Within PET-MAD-S 1.6 (machine-learned potential), cubic In3S4 (Fd-3m) ([001] axis strained uniaxially by -0.5%) is found to have a mean atomic volume of 24.1 Å^3/atom. Measurements on unstrained In3S4 (Fd-3m) find a volume of 22.02 Å³/atom (diffraction).
Nb2CuCS2 (P3m1) was studied in SevenNet-0 (machine-learned potential), where its bulk modulus equals 151 GPa.
Within OFR2, rhombohedral Ta2W5 (R-3m) is found to have an E_form of -0.10 eV atom⁻¹.
Within PBEsol+DMFT, trigonal Sc2TiN3 (P-3m1) (at the lattice parameters of Sc2HfN3) is found to have a calculated energy band gap of 0.00 eV.
Within r2SCAN meta-GGA, Y2CuGe6 (Amm2) (-1% uniaxial strain along [010]) is found to have a calculated energy band gap of 0.00 eV.
rhombohedral Hf2Ti2NbN5 (R-3m) was studied in PET-MAD-S 1.6 (machine-learned potential), where its bulk modulus equals 232 GPa.
tetragonal UNBr (P4/nmm) was studied in rVV10, where its mean atomic volume equals 21.3 Å^3/atom. As measured, it has a volume of 20.61 Å³/atom (diffraction).
monoclinic Pd2Cu2Sn (C2/m) (biaxially strained by +3% in the (001) plane) was studied in WC+SOC, where its DOS near EF (about ±0.2 eV) equals 0.405 states/eV per atom.
Within r2SCAN meta-GGA, monoclinic Ti3Se5 (C2/c) ([010] axis strained uniaxially by +3.6%) is found to have a mean atomic volume of 21.3 Å^3/atom.
CdSb2SeSCl2 (Cm) was studied in DFT (PBEsol), where its density equals 4.973 g/cc, its ⟨dNN⟩ equals 2.762 Å, its lattice parameter along the a axis equals 14.21 Å, its b equals 3.846 Å, its c-axis length equals 6.833 Å and its cell angle beta (conventional cell) equals 105.9 deg.
Ag4CuAl5 (P4/mmm) (on the lattice of Rh4CuAl5) was studied in WC, where its calculated energy band gap equals 0.00 eV.
Within HSE06 hybrid DFT, Bi4Ti3O12 (I4/mmm) (at 2.5 GPa) (remark: doubtful: the result may have an error that comes from the set-up or the analysis) is found to have a median energy of optical excitations of 7.361 eV.
HfTiGe2O8 (C2/m) was studied in HSE06 hybrid DFT, where its calculated energy band gap equals 3.14 eV.
ScOF (R-3m) was studied in DD-RSH-CAM, where its calculated lowest direct bandgap equals 8.259 eV.
RuCoCu2Al2 (Fmm2) was studied in vdW-DF, where its DOS near EF (about ±0.2 eV) equals 0.771 states/eV per atom, its spin polarization ratio near the Fermi energy equals -16.37 % and its largest on-site spin moment equals 1.423 Bohr magnetons.
Within PET-OMat-S (machine-learned potential), rhombohedral La4Ti3O12 (R-3) ((0001) in-plane biaxial strain of +1.6%, no out-of-plane cell relaxation) is found to have an energy relative to the unstrained structure of 7.626 meV atom⁻¹ and an average in-plane normal stress (+ tensile, − compressive) of 5.829 GPa.
monoclinic C2As2F12N2Te4 (P2_1/c) (P = 2 GPa) was studied in r2SCAN+rVV10, where its calculated lowest direct bandgap equals 1.617 eV.
PtCoNi (P3m1) was studied in DFT (PBEsol), where its magnetic moment per atom equals 0.93 μB/atom.
Within EV93, monoclinic RbTaP2O8 (C2/m) (remark: doubtful) is found to have a hole effective mass (harmonic mean over directions) of 3.793 m_e.
Within SG4, Hf4AlC2Se (P-6m2) (+1.5% biaxial strain in the (0001) plane) is found to have a DOS near EF (about ±0.2 eV) of 0.192 states/eV per atom, an energy relative to the unstrained structure of 7.316 meV atom⁻¹ and an average in-plane normal stress (+ tensile, − compressive) of 4.818 GPa.
Within MACE-MPA-0+D3(BJ) (machine-learned potential), tetragonal Na2H4ScO4Cl (P4/nmm) is found to have a mean atomic volume of 13.3 Å^3/atom.
wolframite-type MgMoO4 was studied in DFT-LDA, where its E_form equals -2.66 eV atom⁻¹. Experimentally, MgMoO4 (C2/m) has a formation enthalpy of -1400 kJ/mol, or -2.419 eV/atom (298 K, Kubaschewski's thermochemical tables).
tetragonal VMnNi2 (I4/mmm) was studied in r2SCAN+rVV10 (remark: doubtful), where its magnetic moment per atom equals 0.61 μB/atom.
keatite (SiO2) ([110] axis strained uniaxially by -1.5%) was studied in DFT (PBEsol), where its energy relative to the unstrained structure equals 0.679 meV atom⁻¹ and its uniaxial stress σ (positive in tension) equals -0.998 GPa.